Cs3NdMo3O12 (Pnma): theory against experiment

Volume: calculated: DFT-r2SCAN 20.16 Å³/atom | measured: 19.86 Å³/atom (diffraction)